Computed values

4H-CSi | DFT (LDA) | atomic volume 10 Å3/atom [experiment: CSi (R3m): volume = 10.36 Å³/atom (diffraction)]
MoSeTe, sheet, +1% biaxial strain in its plane | Stillinger-Weber (force field) (remark: without LO-TO splitting) | highest optical phonon frequency at Γ 379 1/cm